First-principles data

compound; symmetry; system; lab value; method; result
orthorhombic ZnSiN2; Pna21; temperature: 300, grain: 20; -; Boltzmann equation in r²SCAN; "mean κ_lat at T = 300 K obtained by solving the phonon Boltzmann equation with r2SCAN force constants 55.66 W/m-K; lattice thermal conductivity along the least conductive direction at 300 K (BTE, r2SCAN) 50.95 W/m-K; max/min LTC anisotropy at 300 K (DFT-r2SCAN + BTE) 1.18; average phonon linewidth-to-frequency ratio at 300 K from the Boltzmann transport equation with r2SCAN 0.76 %; proportion of κ_L due to wave-like phonon tunnelling at 300 K (Boltzmann equation, r2SCAN) 0.40 %; average lattice thermal conductivity at 300 K for a grain size of 20 nm (r2SCAN) 4.8 W/m-K"
monoclinic CsKLiBiO3; P21/m, No. 11; temperature: 300; -; Boltzmann equation in r²SCAN; "mean κ_lat at T = 300 K obtained by solving the phonon Boltzmann equation with r2SCAN force constants 1.11 W/m-K; lattice thermal conductivity along the least conductive direction at 300 K (BTE, r2SCAN) 0.83 W/m-K; max/min LTC anisotropy at 300 K (DFT-r2SCAN + BTE) 1.73; average phonon linewidth-to-frequency ratio at 300 K from the Boltzmann transport equation with r2SCAN 4.80 %; proportion of κ_L due to wave-like phonon tunnelling at 300 K (Boltzmann equation, r2SCAN) 15.00 %"
monoclinic Te5S; C2, No. 5; temperature: 300; -; Boltzmann equation in r²SCAN+rVV10; "mean κ_lat at T = 300 K obtained by solving the phonon Boltzmann equation with r2SCAN force constants 1.29 W/m-K; lattice thermal conductivity along the least conductive direction at 300 K (BTE, r2SCAN) 0.84 W/m-K; max/min LTC anisotropy at 300 K (DFT-r2SCAN + BTE) 2.15; average phonon linewidth-to-frequency ratio at 300 K from the Boltzmann transport equation with r2SCAN 2.42 %; proportion of κ_L due to wave-like phonon tunnelling at 300 K (Boltzmann equation, r2SCAN) 4.80 %"
tetragonal ordered MgHg0.25Cd0.75ZnAs2; I41, No. 80; temperature: 300; -; Boltzmann equation in r²SCAN; "mean κ_lat at T = 300 K obtained by solving the phonon Boltzmann equation with r2SCAN force constants 0.48 W/m-K; lattice thermal conductivity along the least conductive direction at 300 K (BTE, r2SCAN) 0.42 W/m-K; max/min LTC anisotropy at 300 K (DFT-r2SCAN + BTE) 1.20; mode-averaged phonon linewidth normalized by frequency at 300 K with the r2SCAN meta-GGA 5.4 %; off-diagonal share of κ_lat at 300 K with the r2SCAN meta-GGA 62 %"
rhombohedral ordered Ta1.25Nb0.75O3; R3, No. 146; temperature: 300, grain: 50; -; Boltzmann equation in r²SCAN; "mean κ_lat at T = 300 K obtained by solving the phonon Boltzmann equation with r2SCAN force constants 12.96 W/m-K; lattice thermal conductivity along the least conductive direction at 300 K (BTE, r2SCAN) 12.25 W/m-K; max/min LTC anisotropy at 300 K (DFT-r2SCAN + BTE) 1.17; average phonon linewidth-to-frequency ratio at 300 K from the Boltzmann transport equation with r2SCAN 0.78 %; proportion of κ_L due to wave-like phonon tunnelling at 300 K (Boltzmann equation, r2SCAN) 1.28 %; average lattice thermal conductivity at 300 K for a grain size of 50 nm (r2SCAN) 4 W/m-K"
trigonal Al2Si7C7N2; P3m1, No. 156; temperature: 300, grain: 20; -; Boltzmann equation in r²SCAN; "mean κ_lat at T = 300 K obtained by solving the phonon Boltzmann equation with r2SCAN force constants 254.76 W/m-K; lattice thermal conductivity along the least conductive direction at 300 K (BTE, r2SCAN) 194.41 W/m-K; max/min LTC anisotropy at 300 K (DFT-r2SCAN + BTE) 1.47; average phonon linewidth-to-frequency ratio at 300 K from the Boltzmann transport equation with r2SCAN 0.15 %; average lattice thermal conductivity at 300 K for a grain size of 20 nm (r2SCAN) 29.37 W/m-K"
rhombohedral Ge2Te3; R-3, No. 148; temperature: 300; -; Boltzmann equation in r²SCAN+rVV10; "mean κ_lat at T = 300 K obtained by solving the phonon Boltzmann equation with r2SCAN force constants 0.50 W/m-K; average phonon linewidth-to-frequency ratio at 300 K from the Boltzmann transport equation with r2SCAN 3.74 %; proportion of κ_L due to wave-like phonon tunnelling at 300 K (Boltzmann equation, r2SCAN) 19.83 %"
trigonal CaMg2Sb2; P-3m1, No. 164; temperature: 300, grain: 50; thermal conductivity 4.55 W/(m K) (polycrystal, 295 K, laser flash); Boltzmann equation in r²SCAN; "mean κ_lat at T = 300 K obtained by solving the phonon Boltzmann equation with r2SCAN force constants 5.40 W/m-K; lattice thermal conductivity along the least conductive direction at 300 K (BTE, r2SCAN) 4.93 W/m-K; max/min LTC anisotropy at 300 K (DFT-r2SCAN + BTE) 1.14; average phonon linewidth-to-frequency ratio at 300 K from the Boltzmann transport equation with r2SCAN 1.35 %; proportion of κ_L due to wave-like phonon tunnelling at 300 K (Boltzmann equation, r2SCAN) 1.18 %; average lattice thermal conductivity at 300 K for a grain size of 50 nm (r2SCAN) 2.7 W/m-K"
orthorhombic BeGa2GeN4; Pmn21, No. 31; temperature: 300; -; Boltzmann equation in r²SCAN; "mean κ_lat at T = 300 K obtained by solving the phonon Boltzmann equation with r2SCAN force constants 67.79 W/m-K; minimum over directions of the r2SCAN lattice thermal conductivity (LTC) at 300 K 62.5 W/m-K; max/min LTC anisotropy at 300 K (DFT-r2SCAN + BTE) 1.13; average phonon linewidth-to-frequency ratio at 300 K from the Boltzmann transport equation with r2SCAN 0.30 %; proportion of κ_L due to wave-like phonon tunnelling at 300 K (Boltzmann equation, r2SCAN) 0.23 %"
orthorhombic VO(PO4); Imm2, No. 44; temperature: 300; -; Boltzmann equation in r²SCAN; "mean κ_lat at T = 300 K obtained by solving the phonon Boltzmann equation with r2SCAN force constants 4.66 W/m-K; lattice thermal conductivity along the least conductive direction at 300 K (BTE, r2SCAN) 1.58 W/m-K; max/min LTC anisotropy at 300 K (DFT-r2SCAN + BTE) 3.97; average phonon linewidth-to-frequency ratio at 300 K from the Boltzmann transport equation with r2SCAN 1.83 %; proportion of κ_L due to wave-like phonon tunnelling at 300 K (Boltzmann equation, r2SCAN) 13.52 %"
B4 ZnO; -; temperature: 300, grain: 20; thermal conductivity 54 W/(m K) (300 K, handbook value); Boltzmann equation in r²SCAN; "mean κ_lat at T = 300 K obtained by solving the phonon Boltzmann equation with r2SCAN force constants 47.88 W/m-K; lattice thermal conductivity along the least conductive direction at 300 K (BTE, r2SCAN) 45.36 W/m-K; max/min LTC anisotropy at 300 K (DFT-r2SCAN + BTE) 1.17; average phonon linewidth-to-frequency ratio at 300 K from the Boltzmann transport equation with r2SCAN 0.80 %; proportion of κ_L due to wave-like phonon tunnelling at 300 K (Boltzmann equation, r2SCAN) 0.00 %; lattice thermal conductivity κ_L at 300 K with 20 nm grains (r2SCAN) 10.8 W/m-K"
BeHfO3; R-3c; temperature: 300; -; Boltzmann equation in r²SCAN; "mean κ_lat at T = 300 K obtained by solving the phonon Boltzmann equation with r2SCAN force constants 18.68 W/m-K; lattice thermal conductivity along the least conductive direction at 300 K (BTE, r2SCAN) 18.47 W/m-K; max/min LTC anisotropy at 300 K (DFT-r2SCAN + BTE) 1.03; average phonon linewidth-to-frequency ratio at 300 K from the Boltzmann transport equation with r2SCAN 1.16 %; proportion of κ_L due to wave-like phonon tunnelling at 300 K (Boltzmann equation, r2SCAN) 1.53 %"